PBEsol gives NiBaSe2 [R-3m] a cell parameter a of 4.088 angstrom, a c lattice constant of 19.48 angstrom, a mass density of 6.255 g/cm³, an average nearest-neighbour interatomic distance of 2.757 angstrom, a distance from nickel to the closest atom in its first coordination shell of 2.622 angstrom and a longest Ni–X distance (X = first-shell neighbor) of 2.622 angstrom. PBE predicts that RhFe6Dy4Ge6 [Im-3m] has a volume per atom of 16.3 Å^3/atom. PBEsol+D3(BJ) predicts that a sheet of InSe has an ionization potential of 6.06 eV. PBEsol predicts that NbTaLi2O6 [R3] ((11-20)-plane biaxial strain: -2.25%, cell clamped out of plane) (remark: doubtful) has an effective mass of electrons of 1.11 m_0. PBEsol predicts that Cs2AgYCl6 [P4/mmm] has an effective mass of electrons of 0.70 m_0. LDA gives PbH4 [Cmcm] a volume per atom of 10.6 Å^3/atom. HSE06@PBE predicts that ZnCdSeTe [Pm] ((001)-plane biaxial strain: +2%, cell clamped out of plane) has a computed bandgap of 1.23 eV. PBE gives Mn3Ni3GeP2 [P-6] a volume per atom of 12.0 Å^3/atom. PBE gives TiNbSr2O6 [I4/m] a computed bandgap of 0.00 eV. PBE predicts that Si [I4/mmm] has a density of states N(E) averaged over approximately EF ± 0.2 eV of 0.400 states/eV per atom, an average electron speed at the Fermi level of 17.58 10⁵ m/s and an energy relative to the β-Sn phase of 191.4 meV/atom. HSE06 predicts that SnO2 [I-42d] has a computed minimum vertical band gap of 3.922 eV. Experiment gives SnO2 (rutile, P42/mnm) a band gap of 3.7 eV. LDA predicts that Mg3S2Se [P-3m1] (+1% equibiaxial strain in (11-20)) has a cell parameter a of 3.715 angstrom, a c lattice constant of 9.135 angstrom, a mass density of 3.311 g/cm³, an average nearest-neighbour interatomic distance of 2.605 angstrom, a distance from selenium to the closest atom in its first coordination shell of 2.667 angstrom and a longest Se–X distance (X = first-shell neighbor) of 2.682 angstrom. PBEsol gives sillimanite (Al2SiO5) a volume per atom of 10.5 Å^3/atom. Experiment gives Al2SiO5 (Pnma) a volume of 10.35 Å³/atom (diffraction). PBE predicts that Ga3ScMg2O8 [Cm] (-1.5% equibiaxial strain in (001)) has a longest Ga–X distance (X = first-shell neighbor) of 2.103 angstrom and a strain perpendicular to the (001) plane of 1.673 %. PBEsol predicts that InSbNi2O6 [R3] (+2% biaxial strain in the (0001) plane, other dimensions held) has a net magnetic moment μ of 0.00 μB/atom. PBEsol gives MnSr2O4 [I4/mmm] a volume per atom of 12.5 Å^3/atom. In the lab, it shows a volume of 12.80 Å³/atom (diffraction). PET-OMat-S (machine-learned potential) gives RuCuAg [I4mm] (+0.5% biaxial strain in the (110) plane) a strain energy Es of 0.241 meV/atom and a mean in-plane normal stress in the tension-positive convention of 0.551 GPa. LAK predicts that HfZrN2 [P-6m2] (-0.5% uniaxial strain along [1-100]) (remark: doubtful) has an average electron speed at the Fermi level of 4.605 10⁵ m/s. PBEsol predicts that Pb3Eu [P4/mmm] has a cell parameter a of 4.858 angstrom, a c lattice constant of 4.826 angstrom, a mass density of 11.28 g/cm³, an average nearest-neighbour interatomic distance of 3.424 angstrom, a distance from europium to the closest atom in its first coordination shell of 3.424 angstrom and a longest Eu–X distance (X = first-shell neighbor) of 3.435 angstrom. HSE06@PBE predicts that GaInSeTe [R3m] (-2.4% equibiaxial strain in (0001)) has a computed bandgap of 1.31 eV. rev-vdW-DF2 gives AlGa3B2N6 [Amm2] (at a pressure of 0.5 GPa) a computed bandgap of 2.04 eV. PBE predicts that zinc-blende AlAs [F-43m] has an effective mass of electrons of 0.33 m_0. Experimentally, it has an electron mass of 0.35 m_e (zincblende, X minimum). PET-OMAD-S+D3(BJ) (machine-learned potential) gives Mo4SSe5Te2 [Pm] a volume per atom of 19.4 Å^3/atom. PBEsol predicts that CaCu5-type Co5La (uniaxial [1-100] strain of +1%) has a cell parameter a of 4.976 angstrom, a c lattice constant of 3.929 angstrom, a mass density of 8.612 g/cm³, an average nearest-neighbour interatomic distance of 2.497 angstrom, a distance from cobalt to the closest atom in its first coordination shell of 2.419 angstrom and a longest Co–X distance (X = first-shell neighbor) of 2.488 angstrom. In the lab, unstrained Co5La (P6/mmm) shows a = 5.109, c = 3.97 Å (diffraction) and a density of 8.03 g/cm³ (approximate).